First-principles data

According to PET-OMat-S (machine-learned potential), PbZrO3 (Amm2) has a volume of 15.0 Å³/atom. As measured, it has a volume of 14.36 Å³/atom (diffraction).